DFT results

Calculations on NaZnAsO4 (space group I-4) (+2% uniaxial strain along [100], other dimensions held) with HSE yield a calculated smallest direct gap of 5.159 eV.

Calculations on ordered Ge₀.₂₅Si₀.₇₅ (space group P-4m2) (sheared by +3% between the [100] and [001] axes) with HSE yield a calculated smallest direct gap of 1.125 eV.

Calculations on zinc-blende CdSe (uniaxial strain ∥ [110]: -1%) with mBEEF yield a calculated smallest direct gap of 1.193 eV. Experimentally, unstrained CdSe (zincblende, F-43m) has a band gap of 1.7 eV (300 K).

Calculations on MgZn₅Se₄Te₂ (space group P3m1) with mTASK yield a calculated smallest direct gap of 2.177 eV.

Calculations on ordered Zn₀.₂₅Hg₀.₇₅S (space group I-42m) with r²SCAN yield a calculated smallest direct gap of 0.370 eV.

With GLLB-SC, we obtain for LiBa₄CuC₂O₁₀ (space group I-42m) a calculated smallest direct gap of 2.733 eV.

With HISS, we obtain for Sr₂Sc₂O₅ (space group C2/m) a calculated smallest direct gap of 6.168 eV.

Calculations on RbLiZnSe₂ (space group I-4m2) with GGA-PBEsol yield a calculated smallest direct gap of 1.879 eV.

Calculations on Y₂Sc₃In₂N₇ (space group R3m) with DD-PBE0 yield a calculated smallest direct gap of 2.036 eV.

With TASK, we obtain for RbNa2P (space group Fm-3m) a calculated smallest direct gap of 3.197 eV.

Calculations on BSe (space group R-3m) ((0001) biaxial strain, ε = -2%) with DFT-LDA yield a calculated smallest direct gap of 3.106 eV.

With HSE, we obtain for ordered AlP₀.₅As₀.₅ (space group P3m1) a calculated smallest direct gap of 2.654 eV.

Calculations on ordered Mg₀.₆₂₅Hg₀.₃₇₅S (space group P3m1) with GGA-PBEsol yield a calculated smallest direct gap of 0.697 eV.

With HSE, we obtain for ordered CdSe₀.₆Te₀.₄ (space group R3m) a calculated smallest direct gap of 0.985 eV. As measured, CdSe0.6Te0.4 (hexagonal, P63mc) has a band gap of 1.55 eV (film, optical absorption).

With HSE, we obtain for AlBN₂ (space group R3m) a calculated smallest direct gap of 5.423 eV.

With HSE06+D3(BJ), we obtain for tetradymite (Bi₂Te₂S) (space group R-3m) a calculated smallest direct gap of 0.448 eV. Experimentally, Bi2Te2S (R-3m) has a band gap of 0.22 eV (polycrystal, from the Seebeck coefficient against temperature).

Calculations on Li2ClI (space group I-42d) (+3% biaxial strain in the (001) plane) with HSE yield a calculated smallest direct gap of 5.428 eV.

With HSE, we obtain for MgGa₂Te₄ (space group P-42m) a calculated smallest direct gap of 1.475 eV.

Calculations on BeZn2Te3 (space group P3m1) with HSEsol yield a calculated smallest direct gap of 2.746 eV.

Calculations on Cd5S3Se2 (space group I-4m2) (+2% uniaxial strain along [001], other dimensions held) with optB86b-vdW yield a calculated smallest direct gap of 0.614 eV.

Calculations on α-quartz GeO₂ ((0001) biaxial strain, ε = -3%) with HSE yield a calculated smallest direct gap of 5.590 eV, an energy relative to the unstrained cell of 5.979 meV/atom and a mean in-plane stress, positive in tension of -2.332 GPa. Measurements on unstrained GeO2 (hexagonal, quartz type, P3121) find a band gap of 6.6 eV.

Calculations on Sc2Se3 (space group R-3) with LDA (VWN) yield a calculated smallest direct gap of 1.039 eV. Measurements on Sc2Se3 (Fddd) find a band gap of 2.13 eV.

Calculations on NaAu3HfTe4 (space group P-43m) with WC yield a calculated smallest direct gap of 0.710 eV.

With HISS, we obtain for Mg2BiSbO6 (space group R-3) a calculated smallest direct gap of 5.152 eV, a hole mass (harmonic mean over directions) of 1.915 m_e, a shear modulus (Hill average) of 90.37 GPa, a Young's modulus (Hill average) of 229.8 GPa, an elastic constant C11 of 299.0 GPa and an elastic constant C12 of 112.0 GPa.

With HSE12s, we obtain for YVO₄ (space group P2/c) a calculated smallest direct gap of 4.103 eV. Experiment gives YVO4 (I41/amd) an optical gap of 3.78 eV (at an unstated temperature, by optical absorption, on a single crystal).

With HSE, we obtain for AgZn2InO4 (space group I-42m) a calculated smallest direct gap of 1.203 eV.

Calculations on Li₂CdI₄ (space group P-42m) with HSE yield a calculated smallest direct gap of 3.658 eV.

With HSE, we obtain for SrTaNO₂ (space group P4mm) a calculated smallest direct gap of 2.718 eV. Measurements on SrTaNO2 (tetragonal perovskite, I4/mcm) find a band gap of 2.1 eV (powder, diffuse reflectance).

With GGA-PBEsol, we obtain for CaCu₂SiS₄ (space group I-42m) a calculated smallest direct gap of 1.905 eV.

Calculations on AuCdI₃ (space group C2/m) with N12-SX yield a calculated smallest direct gap of 1.853 eV.

With DD-RSH-CAM+SOC, we obtain for RhAsSe (space group Pca2₁) (keeping the RhAsS lattice) a calculated smallest direct gap of 2.022 eV.

Calculations on TaMnCoAl (space group F-43m) with mTASK yield a calculated smallest direct gap of 0.710 eV.